Crystal & Space group & Case & Functional & Remark & Result & experiment \\
\hline
In4Se5S & Cm & +2.4% [010] uniaxial strain & rVV10 & - & average volume per atom 26.8 Å³ per atom & - \\
CdTe (cadmium telluride) & P42/mnm & - & DFT (r2SCAN) & - & average volume per atom 37.1 Å³ per atom & CdTe (F-43m): volume 34.01 Å³/atom (diffraction) \\
YAlO3 & P3m1 & -1% biaxial strain in the (0001) plane & DFT (r2SCAN) & - & calculated minimum direct band gap 3.928 eV & - \\
TlKS3 & Cmc21 & +2.25% shear, axes [001] and [010] & hybrid DFT (HSE06) & - & calculated bandgap energy 1.78 eV & - \\
Zr2HfGeO8 & I-42m & - & DFT (r2SCAN) & - & theoretical density 7.112 g/cm³; mean distance to the closest neighbouring atom 1.943 Å; a-axis lattice constant 5.006 Å; cell parameter along the c axis 10.46 Å; mean Zr–neighbor distance (4 nearest neighbors) 2.045 Å; mean Hf–neighbor distance (4 nearest neighbors) 2.166 Å & - \\
V3WZr2 & R-3m & - & rev-vdW-DF2 & - & calculated bandgap energy 0.00 eV & - \\
MgSnO3 & P21/m & -2.4% uniaxial strain along [010] & BEEF-vdW & - & lowest optical phonon frequency at Γ (imaginary shown as negative) 91.18 cm^-1 & - \\
Ga3NAs2 & P3m1 & - & DFT (r2SCAN) & without LO-TO splitting & highest Γ-point phonon frequency 621 cm^-1 & - \\
Ga2Al2N3P & Cm & - & DFT (r2SCAN) & - & ΔH_f -0.78 eV atom⁻¹ & - \\
Al2PtBa & R3m & - & hybrid DFT (HSE06) & doubtful: it includes the strain energy of another functional's geometry & ΔH_f -0.79 eV atom⁻¹ & - \\
Mn2CoGe & F-43m & +3% shear strain between [110] and [001] & DFT (PBEsol) & doubtful & DOS within ~0.2 eV of E_F 0.829 states/eV per atom; average band velocity magnitude at E_F 1.250 10⁵ m/s; DOS spin polarization near E_F 97.18 %; maximum atom-resolved spin moment 2.626 μB; energy relative to the unstrained structure 4.584 meV per atom; τ 4.375 GPa & - \\
hexagonal palladium monotelluride & - & -0.75% [0001] uniaxial strain & DFT (r2SCAN) & - & calculated bandgap energy 0.00 eV & unstrained PdTe (P63/mmc): band gap 0 eV (a metal, no gap) \\